{"compound": "Cs4CrSnBr12", "space_group": "R-3m", "method": "GGA-PBEsol", "density of states within about 0.4 eV of the Fermi energy [states/eV per atom]": 0.726, "electron spin polarization in an energy window around EF [%]": 32.10, "largest local magnetic moment (spin contribution) [μ_B]": 2.135}
{"compound": "InTe", "space_group": "Fm-3m", "system": "+2.4% uniaxial strain along [111]", "method": "r²SCAN", "lattice parameter along the a axis [Å]": 6.249, "density ρ [g/cm^3]": 6.603, "mean nearest-neighbour (NN) spacing [Å]": 3.124, "shortest bond length from In to its first coordination sphere [Å]": 3.124, "longest In–neighbour distance in the first coordination sphere [Å]": 3.124, "mean transverse normal strain [%]": -0.797, "experimental value": "unstrained InTe (Fm-3m): a = 6.177 Å (298 K); unstrained InTe (I4/mcm): density 6.29 g/cm³ (298 K)"}
{"compound": "Ta2Nb2CN3", "space_group": "Cm", "system": "-2% uniaxial strain along [100]", "method": "r²SCAN", "average volume per atom [Å³ per atom]": 10.6}
{"compound": "orthorhombic C5H6IN3O2", "space_group": "P2_12_12_1", "method": "r²SCAN+D4+SOC", "computed band gap [eV]": 1.49, "experimental value": "optical gap 2.53 eV (UV-Vis transmission cutoff)"}
{"compound": "hexagonal RbSnBi intermetallic", "space_group": "P6_3mc", "method": "GGA-PBEsol", "ΔEf [eV atom⁻¹]": -0.27}
{"compound": "orthorhombic lead cadmium tin telluride (PbCd2SnTe4)", "space_group": "Pmmm", "method": "r²SCAN", "lattice parameter along the a axis [Å]": 4.428, "lattice constant b [Å]": 6.261, "lattice constant c [Å]": 8.871, "density ρ [g/cm^3]": 7.164, "mean nearest-neighbour (NN) spacing [Å]": 3.116}
{"compound": "tetragonal iron gallium germanide (Fe4Ga3Ge)", "space_group": "P4/mmm", "method": "PET-OMat-S (machine-learned potential)", "wavenumber of the lowest-lying optical phonon at the Brillouin zone centre (negative if imaginary) [cm^-1]": 80.98}
{"compound": "tetragonal SnGe2SiTe8", "space_group": "P-4", "method": "DFT-LDA", "ΔEf [eV atom⁻¹]": 0.03}
{"compound": "SrSnO3", "space_group": "Imma", "system": "-2% biaxial strain in the (100) plane", "method": "HSE", "absorption edge at α = 10 μm⁻¹ [eV]": 5.291, "reflectance R at λ = 589 nm [%]": 9.279, "refractive index at a wavelength of 589 nm": 1.876, "k at 589 nm": 0.000, "refractive index at a wavelength of 193 nm": 2.076, "k at 193 nm": 0.223}
{"compound": "trigonal Hf2Au4Cd3 intermetallic", "space_group": "P-3m1", "method": "GGA-PBEsol", "wavenumber of the lowest-lying optical phonon at the Brillouin zone centre (negative if imaginary) [cm^-1]": 43.56}
{"compound": "rhombohedral cadmium hafnium titanium oxide (Cd2HfTiO6)", "space_group": "R3", "system": "uniaxially strained by -3% along [0001]", "method": "N12", "remark": "doubtful", "hole eff. mass (directional harmonic avg.) [m_0]": 1.619}
{"compound": "trigonal Co3Pd2 intermetallic", "space_group": "P-3m1", "method": "PET-OMat-S (machine-learned potential)", "second-order elastic constant C44 [GPa]": 43.19, "Voigt-Reuss-Hill Poisson ratio ν_VRH": 0.346, "isotropic aggregate VP [km s⁻¹]": 5.113, "transverse wave speed cT in a polycrystalline solid [km s⁻¹]": 2.478, "θD from the mean sound velocity [K]": 354.3}
{"compound": "tetragonal VMnFeGa intermetallic", "space_group": "P4_2/mmc", "method": "GGA-PBEsol", "density of states within about 0.4 eV of the Fermi energy [states/eV per atom]": 0.616, "electron spin polarization in an energy window around EF [%]": -54.30, "largest local magnetic moment (spin contribution) [μ_B]": 1.084, "configurational energy (F-43m ordering taken as zero) [meV per atom]": -13.95}
{"compound": "Ta3Cr2Mo4", "space_group": "P-3m1", "system": "+2.25% uniaxial strain along [1-100], other dimensions held", "method": "GGA-PBEsol", "density of states within about 0.2 eV of the Fermi energy [states/eV per atom]": 0.589, "E_strained − E_unstrained [meV per atom]": 8.350, "uniaxial normal stress (compression negative) [GPa]": 7.606}
{"compound": "rhombohedral Hg4SSe2Te", "space_group": "R3m", "method": "GGA-PBEsol", "average volume per atom [Å³ per atom]": 29.4}
{"compound": "orthorhombic Y3Ni intermetallic", "space_group": "Cmcm", "method": "MACE-MPA-0 (machine-learned potential)", "average volume per atom [Å³ per atom]": 26.5}
{"compound": "monoclinic Mo5Ru intermetallic", "space_group": "C2/m", "method": "HSE", "computed band gap [eV]": 0.00}
{"compound": "rhombohedral bismuth ruthenium fluoride (BiRuF6)", "space_group": "R-3", "method": "GGA-PBEsol", "density of states within about 0.2 eV of the Fermi energy [states/eV per atom]": 0.894, "electron spin polarization in an energy window around EF [%]": -99.85, "largest local magnetic moment (spin contribution) [μ_B]": 0.821}
{"compound": "Ca3CdO4", "space_group": "Pmmm", "method": "DD-r²SCANH", "computed smallest direct gap [eV]": 5.083}
{"compound": "C4Cl3CoO4Ge", "space_group": "R3", "method": "r²SCAN+D3(BJ)", "electron band mass [m_0]": 2.59}
{"compound": "Li2YScSe4", "space_group": "P2/m", "method": "r²SCAN", "θD from the mean sound velocity [K]": 310.5}
{"compound": "ThS", "space_group": "Fm-3m", "method": "GGA-PBEsol", "density of states within about 0.2 eV of the Fermi energy [states/eV per atom]": 0.650, "isotropic shear modulus μ (Hill approximation) [GPa]": 39.58, "isotropic Young's modulus in the Voigt–Reuss–Hill (VRH) scheme [GPa]": 107.9, "second-order elastic constant C11 [GPa]": 329.5, "second-order elastic constant C12 [GPa]": 32.50, "second-order elastic constant C44 [GPa]": 8.97}
{"compound": "tetragonal Sc3ZrAu2 intermetallic", "space_group": "P4/mmm", "method": "SOGGA11", "average volume per atom [Å³ per atom]": 21.4}
{"compound": "monoclinic Zr2Fe2Cu intermetallic", "space_group": "C2/c", "method": "GGA-PBEsol", "average volume per atom [Å³ per atom]": 15.0}
{"compound": "tetragonal Ta2MoPd9 intermetallic", "space_group": "P4/mmm", "method": "GGA-PBEsol", "density of states within about 0.4 eV of the Fermi energy [states/eV per atom]": 0.883, "electron spin polarization in an energy window around EF [%]": 28.97, "largest local magnetic moment (spin contribution) [μ_B]": 2.194}
{"compound": "tetragonal Ni4Mn2SiGe", "space_group": "P4/mmm", "method": "PBEsol+DMFT", "largest long-lived d-shell local moment in the paramagnetic state [μ_B]": 3.291, "maximum instantaneous local moment of a d shell [μ_B]": 3.491}
{"compound": "monoclinic Sn2TiS5Se", "space_group": "Cm", "method": "PET-OMat-S+D3(BJ) (machine-learned potential)", "wavenumber of the lowest-lying optical phonon at the Brillouin zone centre (negative if imaginary) [cm^-1]": -42.67}
{"compound": "orthorhombic V6AlGa intermetallic", "space_group": "Amm2", "method": "SevenNet-0 (machine-learned potential)", "wavenumber of the lowest-lying optical phonon at the Brillouin zone centre (negative if imaginary) [cm^-1]": 51.97}
{"compound": "tetragonal Ru4FeAl3 intermetallic", "space_group": "P4/mmm", "method": "GGA-PBEsol", "average volume per atom [Å³ per atom]": 12.9}
{"compound": "trigonal tin magnesium sulfide (SnMg2S3)", "space_group": "P3m1", "method": "PET-OMat-S (machine-learned potential)", "average volume per atom [Å³ per atom]": 26.4}
{"compound": "rhombohedral scandium iron vanadium oxide (Sc2FeVO6)", "space_group": "R3", "method": "r²SCAN+rVV10", "average volume per atom [Å³ per atom]": 10.7}
{"compound": "Cl", "space_group": "Cmce", "system": "+0.75% uniaxial strain along [100]", "method": "DFT-LDA", "remark": "doubtful", "hole eff. mass (directional harmonic avg.) [m_0]": 7.553}